Calculated properties

Ti4Cr4CN3 (I4mm) by DFT (PBEsol) → volume per atom 10.2 Å³/atom
PtRh2Cd (Cmmm) by vdW-DF2 → volume per atom 17.4 Å³/atom
CsH2N (Cm) by DFT (r2SCAN) → volume per atom 18.7 Å³/atom
Ge3C (P3m1), -0.8% biaxial strain in the (10-10) plane by DFT (r2SCAN) → volume per atom 16.9 Å³/atom
IrRhAgGa (F-43m) by optB86b-vdW → volume per atom 14.7 Å³/atom
In2Ga2NAs3 (P3m1) by PET-OMat-S (machine-learned potential) → volume per atom 23.6 Å³/atom
β-Sn (I41/amd), -2% biaxial strain in the (110) plane by DFT-LDA → volume per atom 26.1 Å³/atom [measured: unstrained Sn (I41/amd): volume = 27.06 Å³/atom (298 K, diffraction)]
GeSnS3Te (P3m1) by rVV10 → volume per atom 23.9 Å³/atom
V2NiSi2 (P4/mbm) by DFT (PBEsol) → volume per atom 12.3 Å³/atom
HfPbSi2CGe3 (Cm) by r²SCAN+SOC → volume per atom 20.8 Å³/atom
CaAl2La (Fm-3m) by DFT (PBEsol) → volume per atom 25.6 Å³/atom
Zr4CN3 (I4/mmm) by PET-OMat-S (machine-learned potential) → volume per atom 12.4 Å³/atom
CsRbGeBr4 (I4mm), +2% biaxial strain in the (110) plane by r²SCAN+D3(BJ)-ATM → volume per atom 38.2 Å³/atom
HfTiLi2 (P4mm) by MACE-MPA-0 (machine-learned potential) → volume per atom 19.6 Å³/atom
CoSn2 (Fm-3m) by DFT (r2SCAN) → volume per atom 19.3 Å³/atom [measured: CoSn2 (I4/mcm): volume = 18.42 Å³/atom (diffraction)]
Fe2Co3Ni (P4mm) by EAM (force field) → volume per atom 11.3 Å³/atom